Calculations on Ge3SSe2 [C2/m] with HISS+SOC yield a calculated lowest direct band-gap energy E_dir of 0.325 eV.
Calculations on TlAgGeF6 [P312] ((0001) biaxial strain, ε = -4.5%) with DD-r²SCANH yield a calculated lowest direct band-gap energy E_dir of 7.796 eV.
With PBE0+SOC, we obtain for CaSrNI [P-3m1] a calculated lowest direct band-gap energy E_dir of 3.728 eV.
With r²SCAN, we obtain for B3P2Sb [P3m1] ((0001)-plane biaxial strain: +1%, cell clamped out of plane) a calculated lowest direct band-gap energy E_dir of 1.635 eV.
When Bi2OS2 (P4/nmm) is measured, the optical gap is 0.99 eV (from a Tauc plot that assumes a direct transition, at an unstated temperature, by diffuse reflectance, on a powder). Calculations on Bi2OS2 [P4/nmm] ((001) biaxial strain, ε = +3%) with LDA yield a calculated lowest direct band-gap energy E_dir of 0.830 eV.
With HSE, we obtain for BeBa3N2O [P4/mmm] a calculated lowest direct band-gap energy E_dir of 1.495 eV, a shear modulus (VRH average) of 18.86 GPa, a Young's modulus E in the Hill approximation of 51.78 GPa, an elastic tensor component C11 of 111.4 GPa, an elastic tensor component C12 of 34.43 GPa and an elastic tensor component C13 of 45.94 GPa.
Calculations on CsNa2P [Pmmn] with r²SCAN+D3(BJ) yield a calculated lowest direct band-gap energy E_dir of 0.814 eV.
Calculations on Ga5N4P [Imm2] with HSE yield a calculated lowest direct band-gap energy E_dir of 0.636 eV.
Calculations on CdAl4As4S [R3m] (+0.5% biaxial strain in the (10-10) plane) with r²SCAN0 yield a calculated lowest direct band-gap energy E_dir of 3.253 eV.
Calculations on InGaBAlAs4 [Pm] (on the lattice of InGaBAlP4) with HSE12s yield a calculated lowest direct band-gap energy E_dir of 0.729 eV.
Calculations on AgCu3Ba2O4 [C2/m] (under 3 GPa pressure) with HSE yield a calculated lowest direct band-gap energy E_dir of 2.916 eV.
In the lab, unstrained Hf3N4 (cubic (c-Hf3N4), I-43d) shows a band gap of 1.8 eV. Calculations on c-Hf3N4 (under uniaxial strain of +1.5% in the [110] direction) with LDA yield a calculated lowest direct band-gap energy E_dir of 0.865 eV.